Superconducting temperature: calculated and measured

### LaRu2P2 (I4/mmm)
| source | value | notes |
|---|---|---|
| isotropic Eliashberg theory in PBEsol | 2.9 K | calculated |
| r²SCAN, by McMillan's formula | 3.7 K | calculated |
| DFT (r2SCAN) | 3.2 K | calculated |
| anisotropic Eliashberg theory in PBEsol | 4.1 K | calculated |
| r²SCAN, by Allen and Dynes formula | 3.9 K | calculated |
| lab | 4.4 K | single crystal, onset, electrical resistivity |
| lab | 4.1 K | by magnetisation measurements, on single crystals |

### A15 V3As (Pm-3n)
| source | value | notes |
|---|---|---|
| anisotropic Eliashberg theory in r²SCAN | 0.8 K | calculated |
| isotropic Eliashberg theory in r²SCAN | 0.6 K | calculated |
| lab | 0.2 K | A15, highest reported, composition may deviate from 3:1 |

### LaPdSi3 (I4mm)
| source | value | notes |
|---|---|---|
| anisotropic Eliashberg theory in r²SCAN | 0.5 K | calculated |
| isotropic Eliashberg theory in r²SCAN | 0.4 K | calculated |
| isotropic Eliashberg theory in PBEsol | 0.3 K | calculated |
| anisotropic Eliashberg theory in PBEsol | 0.4 K | calculated |
| lab | 2.6 K | BaNiSn3 type |

### silver subfluoride (Ag2F) (P-3m1)
| source | value | notes |
|---|---|---|
| DFT (r2SCAN) | 0 K | calculated |
| isotropic Eliashberg theory in PBEsol | 0 K | calculated |
| anisotropic Eliashberg theory in PBEsol | 0 K | calculated |
| lab | 0.066 K | - |

### C14 Laves phase ThTc2
| source | value | notes |
|---|---|---|
| anisotropic Eliashberg theory in PBEsol | 2.5 K | calculated |
| PBEsol + spin-orbit coupling | 2.3 K | calculated |
| r²SCAN, by Allen and Dynes formula | 3.1 K | calculated |
| DFT (r2SCAN) | 2.6 K | calculated |
| r²SCAN, by McMillan's formula | 3 K | calculated |
| lab | 5.3 K | C-14 |

### Nb3P (P42/n)
| source | value | notes |
|---|---|---|
| DFT-PBEsol | 1.8 K | calculated |
| PBEsol, by McMillan's formula | 2 K | calculated |
| PBEsol, by Allen and Dynes formula | 2.1 K | calculated |
| lab | 1.8 K | Ti3P type (tP32) |

### A15 Ti3Au
| source | value | notes |
|---|---|---|
| anisotropic Eliashberg theory in PBEsol | 0.3 K | calculated |
| isotropic Eliashberg theory in PBEsol | 0.3 K | calculated |
| lab | 1 K | A15, highest reported at stoichiometric composition |

### AlB2-type MgB2
| source | value | notes |
|---|---|---|
| r²SCAN, by McMillan's formula | 16 K | calculated |
| anisotropic Eliashberg theory in PBEsol | 26.4 K | calculated |
| r²SCAN, by Allen and Dynes formula | 17 K | calculated |
| DFT (r2SCAN) | 15 K | calculated |
| anisotropic Eliashberg theory in r²SCAN | 38.6 K | calculated |
| lab | 39 K | natural boron isotope mixture |
| lab | 40 K | AlB2 type, approximate |
| lab | 39.2 K | 11B isotope |

### LaCuSb2 (P4/nmm)
| source | value | notes |
|---|---|---|
| DFT (r2SCAN) | 0.72 K | calculated |
| r²SCAN, by Allen and Dynes formula | 0.89 K | calculated |
| anisotropic Eliashberg theory in PBEsol | 0.6 K | calculated |
| isotropic Eliashberg theory in r²SCAN | 1.2 K | calculated |
| isotropic Eliashberg theory in PBEsol | 0.2 K | calculated |
| lab | 1 K | by resistivity, magnetisation and heat capacity, on a single crystal |

### YPd2Si2 (I4/mmm)
| source | value | notes |
|---|---|---|
| anisotropic Eliashberg theory in r²SCAN | 0.3 K | calculated |
| r²SCAN, by Allen and Dynes formula | 0.22 K | calculated |
| DFT (r2SCAN) | 0.19 K | calculated |
| isotropic Eliashberg theory in r²SCAN | 0.2 K | calculated |
| r²SCAN, by McMillan's formula | 0.22 K | calculated |
| lab | 0.46 K | - |

### C14 Laves phase ScTc2 (P63/mmc)
| source | value | notes |
|---|---|---|
| isotropic Eliashberg theory in PBEsol | 18.8 K | calculated |
| anisotropic Eliashberg theory in PBEsol | 19.7 K | calculated |
| anisotropic Eliashberg theory in r²SCAN | 19.6 K | calculated |
| isotropic Eliashberg theory in r²SCAN | 18.4 K | calculated |
| lab | 10.9 K | - |

### YPt2B2C (I4/mmm)
| source | value | notes |
|---|---|---|
| PBEsol + spin-orbit coupling, by McMillan's formula | 18 K | calculated |
| r²SCAN, by McMillan's formula | 19 K | calculated |
| isotropic Eliashberg theory in r²SCAN | 19.5 K | calculated |
| PBEsol + spin-orbit coupling | 18 K | calculated |
| DFT (r2SCAN) | 19 K | calculated |
| lab | 10 K | LuNi2B2C type |